According to PBE0, lacunar spinel AlV4S8 (F-43m) has a calculated Eg of 2.0 eV.
Experimentally, RbCuZrSe3 (Cmcm) has a band gap of 0.95 eV (diffuse reflectance). At the DD-r2SCANH with spin-orbit coupling level, RbCuZrSe3 (Cmcm) (geometry: r2SCAN-rVV10) shows a calculated Eg of 1.1 eV.
Experiment gives GeSe (Pnma) a band gap of 1.0 eV (single crystal, optical absorption). According to PBEsol with ACBN0's U's, alpha-germanium selenide (geometry: r2SCAN-rVV10) has a calculated Eg of 1.0 eV.
When Ag8GeS6 (Pna21) is measured, the volume is 19.99 Å³/atom (diffraction). At the PBE0 level, Ag8GeS6 (Pna21) shows an atomic volume of 21 A^3/atom.
In the lab, Cu3SbSe4 (I-42m) shows a shear modulus of 19 GPa (298 K), a Young's modulus of 53 GPa (298 K) and a Poisson's ratio of 0.3 (polycrystal, 96.6% dense, 295 K, from measured sound velocities). According to vdW-DF-cx, famatinite-type Cu3SbSe4 has an effective isotropic shear modulus μ of 19.3 GPa, a polycrystalline Young's modulus E of 52.8 GPa, a Poisson's ratio of a randomly oriented polycrystal of 0.367, an elastic stiffness coefficient c11 of 83.4 GPa, an elastic stiffness coefficient c12 of 58.6 GPa and an elastic stiffness coefficient c13 of 57.8 GPa.
At the rev-vdW-DF2 level, lutetium monosilicide (Cmcm) shows an atomic volume of 20 A^3/atom.
In experiments on K3B6O10Br (R3m), a = 10.115, c = 8.859 Å (single crystal). According to DFT (r2SCAN), K3B6O10Br (R3m) has a c lattice constant of 8.856 Å.
According to DFT (r2SCAN), boron carbide (Cm) has an atomic volume of 7 A^3/atom.
Experiment gives TiS2 (P-3m1) a band gap of 0.2 eV (approximate, degenerate semiconductor). At the PBE0 level, 1T-TiS2 (P-3m1) shows a calculated Eg of 1.4 eV.
Experimentally, ZrSi2 (Cmcm) has a = 3.698, b = 14.761, c = 3.665 Å (X-ray powder diffraction, on the paper's own axes). According to DFT (r2SCAN), C49 zirconium disilicide has a length of lattice vector a of 3.688 Å, a b-axis length of 14.885 Å and a c lattice constant of 3.663 Å.
According to SCAN, wolframite indium niobate has an effective isotropic shear modulus μ of 70.0 GPa, a polycrystalline Young's modulus E of 186 GPa, a Poisson's ratio of a randomly oriented polycrystal of 0.327, an elastic stiffness coefficient c11 of 275 GPa, an elastic stiffness coefficient c12 of 152 GPa and an elastic stiffness coefficient c13 of 151 GPa.
At the G0W0 from PBE level, K3Nb2AsSe11 (Cc) (on the r2SCAN+rVV10 structure) shows a calculated Eg of 2.1 eV.